DFT results

| formula | symmetry | case | measured | method | remark | result |
|---|---|---|---|---|---|---|
| monoclinic InSe | - | - | InSe (gamma (layered), R3m): highest zone-centre phonon = 227 cm⁻¹ (Raman) | PBE+D3(BJ) | without LO-TO splitting | highest optical phonon frequency at Γ 212 1/cm |
| SnCdO$_{2}$ | P4mm | - | - | PBE+D3(BJ) | - | harmonic average of the effective mass of holes over crystal directions 0.745 m_0 |
| zinc-blende CdTe | F-43m | - | shear modulus = 13.9 GPa (polycrystal), Young's modulus = 35.9 GPa (ceramic, 298 K, hot pressed), C11 = 55.7 GPa (zincblende), C12 = 36.5 GPa (zinc blende), C44 = 19.6 GPa (zincblende, 77 K), Poisson's ratio = 0.41 (zincblende) | PET-OMat-S+D3(BJ) (machine-learned potential) | - | G$_{Hill}$ 9.62 GPa; Young's modulus (Voigt–Reuss–Hill average) 26.58 GPa; elastic tensor component C$_{11}$ 44.18 GPa; elastic tensor component C$_{12}$ 34.17 GPa; elastic tensor component C$_{44}$ 14.86 GPa; ν (Hill average) 0.382 |
| GaAl$_{2}$BN$_{4}$ | P3m1 | - | - | PBE0@PBE | - | computed minimum vertical band gap 5.504 eV |
| PdPtSbBi | P3m1 | - | - | PBE | - | mean atomic volume 22.4 A^3/atom |
| RuAl$_{2}$ | I4/mmm | 20 GPa | - | LDA | - | mean atomic volume 12.3 A^3/atom |
| Hg7ZnSe3Te5 | R3m | +0.75% biaxial strain in the (0001) plane | - | Stillinger-Weber (force field) | - | strain energy 0.839 meV/atom; mean in-plane normal stress in the tension-positive convention 0.579 GPa |
| GeBi$_{2}$Ga$_{2}$S$_{7}$ | P$\bar{3}$m1 | - | - | PET-OMAD-S (machine-learned potential) | doubtful: it includes the strain energy of another functional's geometry | ΔE$_{f}$ -0.38 eV/atom |
| TiTaGeSi3 | C222 | -4.5% biaxial strain in the (010) plane, other dimensions held | - | r²SCAN | - | mean nearest-neighbour distance 2.430 Å; shortest Ti–neighbor distance in the first coordination shell 2.459 Å; longest Ti–neighbour distance in the first coordination sphere 3.177 Å |
| MgSiN$_{2}$ | P3m1 | - | MgSiN2 (Pna21): smallest direct gap = 6.35 eV (film, optical transmittance) | GW (G0W0 from PBE) | - | computed minimum vertical band gap 2.758 eV |
| InGaAlSb3 | Cm | - | - | PET-OMAD-S+D3(BJ) (machine-learned potential) | - | bulk modulus B 52 GPa |
| TiW$_{2}$NbC$_{4}$ | Pmm2 | 15 GPa | - | LAK | - | mean atomic volume 10.6 A^3/atom |
| rutile TaO$_{2}$ | - | - | TaO2 (I41/a): volume = 11.31 Å³/atom (diffraction) | PBE | - | mean atomic volume 12.0 A^3/atom |
| In$_{2}$GaAlN$_{4}$ | Cm | - | - | PBE | - | frequency of the lowest Γ-point optical mode (negative values denote imaginary frequencies) 104.7 1/cm |
| CsCu$_{2}$Cl$_{3}$ | Cmcm | +1.6% (001) biaxial strain | unstrained CsCu2Cl3 (Cmcm): volume = 26.35 Å³/atom (diffraction) | PET-OMat-S+D3(BJ) (machine-learned potential) | - | mean atomic volume 25.8 A^3/atom |
| V$_{3}$Re | P4/mmm | - | - | LDA | - | density of states N(E) averaged over approximately E$_{F}$ ± 0.2 eV 1.069 states/eV per atom; Fermi velocity averaged over the Fermi surface 3.920 10⁵ m/s |
| CuAu-ordered GaAlN$_{2}$ | - | -2% strain applied along the [001] axis | - | r²SCAN | - | strain energy 2.312 meV/atom; tension-positive uniaxial stress -3.391 GPa |
| Ti3ReS8 | P-6m2 | at 0.5 GPa | - | PBE | - | net spin moment 0.00 Bohr magnetons per atom |
| In$_{2}$Ga$_{3}$As$_{5}$ | R3m | - | - | PET-OMat-S (machine-learned potential) | - | mean atomic volume 26.2 A^3/atom |
| Heusler LuCu2In | Fm-3m | - | - | PBE | - | frequency of the lowest Γ-point optical mode (negative values denote imaginary frequencies) 108.4 1/cm |
| MgTe | F$\bar{4}$3m | - | MgTe (P63mc): volume = 33.00 Å³/atom (diffraction) | PET-OMat-S (machine-learned potential) | - | mean atomic volume 34.5 A^3/atom |
| ZnHgSeTe | P3m1 | - | - | WC | - | mean atomic volume 27.9 A^3/atom |
| ZnWO$_{4}$ | I4$_{1}$/a | - | ZnWO4 (P2/c): formation enthalpy = -293 kcal/mol (298 K) | rVV10 | - | ΔE$_{f}$ -2.01 eV/atom |
| Cu$_{2}$Cd$_{3}$P$_{10}$ | R3m | - | - | WC | - | electron band mass 0.22 m_0 |